| Compound | Space group | Theory | Mean atomic volume [Å^3/atom] | experiment |
|---|---|---|---|---|
| BiSbO3 | R3m | HSE | 22.7 | - |
| LiPt3 | No. 187 | r²SCAN | 14.6 | - |
| K8(BO3)2(O2) | No. 12 | r²SCAN+rVV10 | 17.6 | - |
| Li3MgZn2N3 | No. 44 | HSE | 9.8 | - |
| TlYSe2 | No. 194 | r²SCAN+rVV10 | 28.5 | - |
| AgTeI | No. 76 | r²SCAN+rVV10 | 33.6 | - |
| Cs6OTe2 | No. 225 | r²SCAN+rVV10 | 41.1 | - |
| NaHg2InO4 | No. 12 | r²SCAN+rVV10 | 15.0 | - |
| Cd3SnTe | No. 160 | r²SCAN+rVV10 | 30.4 | - |
| La3Co | No. 71 | r²SCAN+rVV10 | 31.5 | - |
| Sc2Mo3O12 | Ia-3d | r²SCAN | 16.6 | - |
| CsCaAs | No. 129 | r²SCAN+rVV10 | 36.3 | - |
| SrCaZnBiAs | Ima2 | HSE | 29.0 | - |
| MgInPO4 | No. 33 | r²SCAN | 15.7 | - |
| sodium trioxovanadate(V) | No. 6 | r²SCAN | 11.7 | NaVO3 (Cc): volume 13.74 Å³/atom (diffraction) |
| Na2Ni3As3 | No. 187 | r²SCAN+rVV10 | 18.0 | - |